Compound  Space group  System  Theory  Remark  Result  expt.
Ca2 O1 S1  I-42d  -  PET-MAD-S 1.6 (machine-learned potential)  -  C11 159.7 GPa; C12 53.31 GPa; C13 38.45 GPa; C33 46.60 GPa; C44 15.12 GPa  -
As2 S3  P-1  +0.5% uniaxial strain along [010]  HSE06+D3  -  unit-cell edge length a 5.784 angstrom; unit cell dimension b 8.897 angstrom; c-axis lattice parameter 10.60 angstrom; density 3.169 g/cm3; mean nearest-neighbor separation 2.251 angstrom; minimum first-shell distance around S 2.244 angstrom  As2 S3 (P-1): a = 5.758, b = 8.717, c = 10.268 Å (single crystal, single-crystal X-ray diffraction, on the paper's own axes); unstrained As2 S3 (monoclinic, P21/c): density = 3.43 g/cm³
Ge1 In1 S3  C2/m  -  r2SCAN+D3(BJ)  doubtful  hole effective mass m_h* harmonically averaged over directions 0.851 m0  -
Au1 K3 Sn4  Pmmn  at 2 GPa  HSE06  -  calculated smallest valence-to-conduction band gap at the same k-point 0.830 eV  -
Cu2 S4 Sn1 Zn1  Pmn21  -  BLYP  doubtful: it includes the strain energy of another functional's geometry  formation energy per atom -0.5 eV atom⁻¹  Cu2 S4 Sn1 Zn1 (I-4): formation enthalpy = -468 kJ/mol, or -0.606 eV per atom (at 298 K, by reaction calorimetry from simple sulphides)
Fe1 Ge1 Ru1 Zr1  F-43m  -  r2SCAN  doubtful  m_e* 0.79 m0  -
C5H6N2O5  P-1  at 2 GPa  HSE06+D3  -  V/N 8 Å³/atom  C5H6N2O5 (P-1) at ambient pressure: volume = 9.51 Å³/atom (298 K, diffraction)
delafossite YCuO2  R-3m  +2.4% biaxial strain in the (10-10) plane  r2SCAN  -  strain energy per atom 13.45 meV atom⁻¹; direction-averaged in-plane stress σ_ip (positive for tension) 5.875 GPa  -
Ga5NAs3Sb  R3m  -  PET-OMat-S (machine-learned potential)  -  wavenumber of the lowest-lying optical phonon at the Brillouin zone centre (negative if imaginary) 36.26 cm-1  -
ordered K0.25Li0.75TaO3  Im-3  -  DD-r2SCANH  -  calculated energy band gap 4.9 eV  -
K1 Li1 O4 S1  I-4  on the lattice of LiAgSO4  B1WC  -  calculated smallest valence-to-conduction band gap at the same k-point 7.767 eV  -
As1 O8 Sc2 V1  Amm2  -  GW (G0W0 from PBEsol)  -  calculated smallest valence-to-conduction band gap at the same k-point 5.710 eV; median optical transition energy E_med 10.29 eV  -